Computed values

AM05 gives the (111) surface of NiSi2 in Fm-3m (12.6 Å film) a work function Φ of 4.52 eV. When NiSi2 (Fm-3m) is measured, the work function is 5.03 eV.
LAK gives monoclinic ordered Sn0.125Ge0.125Si0.75C in Cm (remark: doubtful) an average electron effective mass of 0.32 m_0.
r²SCAN+rVV10 gives a neutral Al vacancy in Cu2GaAlO4 in C2/m (under +2.4% of biaxial strain in the (10-10) plane, 32-atom cell) a total magnetic moment per cell of 3 μ_B and a largest local spin magnetic moment μ_spin of 0.285 μ_B.
DFT (LDA) gives the neutral point defect Li_{i} in tetragonal ordered In0.125Ga0.625Al0.25N in I-4m2 (relative to the pure elements, supercell of 32 atoms) (remark: doubtful: it includes the strain energy of another functional's geometry) an E_form of 1.67 eV.
PBE+D3(BJ) gives a sheet of 2H-PbI2 in P-3m1 (1 layer) a calculated lowest direct bandgap of 2.910 eV. Experimentally, bulk PbI2 (hexagonal, P-3m1) has a band gap of 2.57 eV.
HSE06@PBE gives a sheet of ZrSSe in P3m1 (1 layer) a valence band maximum below the vacuum level of 6.24 eV.
PET-MAD-S 1.6 (machine-learned potential) predicts that orthorhombic LiZn in Cmmm has a formation energy of -0.21 eV per atom.
DFT (LDA) gives an atomically thin sheet of trigonal Ge2Al2S5 in P-3m1 (layer count 1) (remark: doubtful: the gap is so narrow that the bands may be crossed or inverted) a calculated band gap of 0.07 eV.
DFT-PBEsol predicts that a neutral Cd interstitial in zinc-blende CdTe in F-43m (32-atom cell, Te-rich) has an E_form of 2.50 eV.
DFT (LDA) gives cubic BaSnO3 in Pm-3m (remark: doubtful) a direction-averaged optical dielectric constant of 4.819 and a long-wavelength index of refraction (isotropic average) of 2.195. In experiments on BaSnO3 (Pm-3m), the electronic permittivity is 4.3 (cubic perovskite, single crystal, 300 K, spectroscopic ellipsometry) and the refractive index is 1.94 (cubic perovskite, single crystal, at 1000 nm).
PBE+D3(BJ) gives the (110) face of tetragonal ordered Cd0.5Zn0.5Te in I-42d (4.5 Å thick film) a surface energy γ of 0.35 J/m2.
DFT-PBE gives rhombohedral ordered Sn0.5Ge0.25Si0.25 in R3m (remark: without LO-TO splitting) a highest optical phonon frequency at Γ of 317 cm-1.
HSE06@PBE predicts that the neutral point defect V_{S} in trigonal ordered In0.75Ga0.25Se0.75S0.25 in P3m1 (32 atoms/cell) has a calculated widest band gap in the vicinity of the Fermi level of 0.856 eV and a calculated HOMO-LUMO gap of 0.856 eV.
DFT-PBE gives the point defect C_{N} (next to 2 Hf and 4 Ti) in monoclinic ordered Hf0.2Ti0.8N in C2/m (on 1 of 15 sublattice sites) a unit cell dimension a of 10.13 Å, a lattice parameter b of 3.063 Å, a lattice parameter c of 7.492 Å, a doped-site bond distance d_avg, averaged over the 6 nearest neighbours of 2.165 Å and a lattice volume change on a per-atom basis of 0.384 %.
MACE-MPA-0 (machine-learned potential) predicts that a neutral Li vacancy in Li2SnN2 in P-3m1 (45-atom cell, from the pure elements) has an E_form of 1.16 eV.
SevenNet-0 (machine-learned potential) gives monoclinic Sn6Ge8Si3C3 in Pm a bulk modulus of 58 GPa.